First-principles data

Calculations on the (10-10) surface plane of C2SiZr [P63mc] (11.4 Å film) with r2SCAN yield an ionization energy of 2.95 eV.
With r2SCAN, we obtain for the (100) surface of NbMo2 [Fmmm] (4.8 Å film) a density of states within about 0.2 eV of the Fermi level of 1.197 states/eV per atom.
Calculations on a S(Cl) center (site 4 of 4) in BBa2Cl17Zr6 [I4/m] (1 in 17) with TPSS yield a theoretical gap between filled and empty levels of 0.000 eV.
In experiments on AlCu (C2/m), the volume is 14.03 Å³/atom (diffraction). Calculations on η2-AlCu with PET-OMAD-S (machine-learned potential) yield a volume of 13.6 Å³/atom.
Calculations on the (110) surface plane of HfO4Si [I41/amd] (4.6 Å film) with PBEsol yield an ionization energy of 7.86 eV.
With SevenNet-0 (machine-learned potential), we obtain for GeS2Sb2Te2 [R3m] (remark: doubtful: it includes the strain energy of another functional's geometry) a formation energy of -0.16 eV/atom.
As measured, ClNa (Fm-3m) has an electron affinity of 0.5 eV (single crystal, from Ag vacuum threshold minus Ag contact barrier, internal photoemission threshold). With PBE, we obtain for the (110) surface plane of rock-salt ClNa [Fm-3m] (15.8 Å film) an electron affinity of 1.84 eV.
With PET-OMAD-S (machine-learned potential), we obtain for GaInTe4Zn [I-4] a volume of 31.0 Å³/atom.
With HSE06@PBE, we obtain for the (11-20) surface plane of GeSeSnTe [R3m] (6.3 Å film) an electron affinity of 4.01 eV.
Calculations on the (11-20) surface of InGaAsSb [P3m1] (4.3 Å film) with PBEsol yield a theoretical band gap of 1.39 eV.
Calculations on a Li(Fe) center in a sheet of FeS (25% Li) with LDA yield a height between the outermost atoms of 2.459 Å, a mean distance from the doped site to its 4 nearest neighbours of 2.236 Å and a change in area per atom of 2.094 %.
Calculations on the (11-20) surface of PbSiC2 [R3m] (6.8 Å film) with PBE+D3 yield an ionization energy of 3.60 eV.
Calculations on the (11-20) surface plane of ordered Ba0.5Sr0.5O [R-3m] (3.8 Å film) with HSE06@PBE yield a theoretical band gap of 3.23 eV.
With r2SCAN, we obtain for the (010) surface plane of ordered Hf0.5Ti0.5N [Pmmn] (6.6 Å film) a surface energy of 1.58 J/m2.
With PET-MAD-S 1.6 (machine-learned potential), we obtain for MoSeTe [P-3m1] (remark: doubtful: it includes the strain energy of another functional's geometry) a formation energy of -0.50 eV/atom.
Calculations on the (11-20) surface plane of PtRu [P-6m2] (9.6 Å film) with vdW-DF-cx (remark: doubtful: it includes the strain energy of another functional's geometry) yield a surface energy of 2.95 J/m2.
In experiments on S2Sn (P-3m1), the ionisation energy is 6.54 eV. With LDA, we obtain for a sheet of berndtite (S2Sn) [P-3m1] (4 layers) an ionization energy of 6.70 eV.
Calculations on the (110) surface plane of HfN5Ti2Zr2 [I4/mmm] (6.7 Å film) with PET-MAD-S 1.6 (machine-learned potential) yield a surface energy of 1.37 J/m2.
With PET-OMat-S (machine-learned potential), we obtain for the (100) surface of D022 TiAl3 [I4/mmm] (3.8 Å film) a surface energy of 1.64 J/m2.
With PBEsol, we obtain for Nb6Fe7 [R-3m] a theoretical band gap of 0.00 eV.
Calculations on the (11-20) surface plane of ordered Rb0.5K0.5H [R-3m] (8.3 Å film) with r2SCAN yield an electron affinity of 0.54 eV.
In experiments on bulk MgSe (zinc blende, F-43m), the band gap is 4.05 eV (300 K). Calculations on the (001) surface of rock-salt MgSe [Fm-3m] (16.3 Å film) with LDA yield a theoretical band gap of 1.75 eV.
Calculations on an As(S) center in Cu2O5S2Sc2Sr3 [I4/mmm] (1 in 4) with vdW-DF-C09 (remark: doubtful: it includes the strain energy of another functional's geometry) yield a substitution energy of 2.00 eV.
Calculations on a (001) film of K (about 8 Å thick, with Pb for the outermost K) with PBE+SOC (remark: doubtful) yield a density of states within about 0.2 eV of the Fermi level of 0.569 states/eV per atom.
Calculations on the (0001) surface plane of Al3Pt2 [P-3m1] (10.5 Å film) with PBEsol yield a theoretical band gap of 0.00 eV.
Calculations on a V(O)⁰ center (6-fold site) in Ba2CuHgO4 [P4/mmm] (32-atom cell) with PBEsol yield a density of states within about 0.4 eV of the Fermi level of 0.158 states/eV per atom.
With PBE+D3(BJ), we obtain for a sheet of MoReS4 [Pmma] (1 layer) a work function of 4.48 eV.
With WC, we obtain for the (110) surface plane of ordered NiGa0.5Al0.5 [Fm-3m] (6.1 Å film) a density of states within about 0.2 eV of the Fermi level of 0.527 states/eV per atom.
With PBEsol, we obtain for the (010) surface plane of MoTaW2 [Cmm2] (4.5 Å film) a surface energy of 3.17 J/m2.
Calculations on a Ti(Nb) center in ferroelectric LiNbO3 (1 in 8) with PBEsol+U yield a net spin moment of the cell of 1 μB and a largest spin moment on one atom of 0.168 μB.
Calculations on a C(N) center in NTi [I4/mmm] (under -0.75% of biaxial strain in the (001) plane, 12.5% C) with PBEsol yield a density of states within about 0.4 eV of the Fermi level of 0.370 states/eV per atom.
Calculations on the (010) surface plane of NbW2 [Fmmm] (9.1 Å film) with PBE yield a work function of 4.62 eV.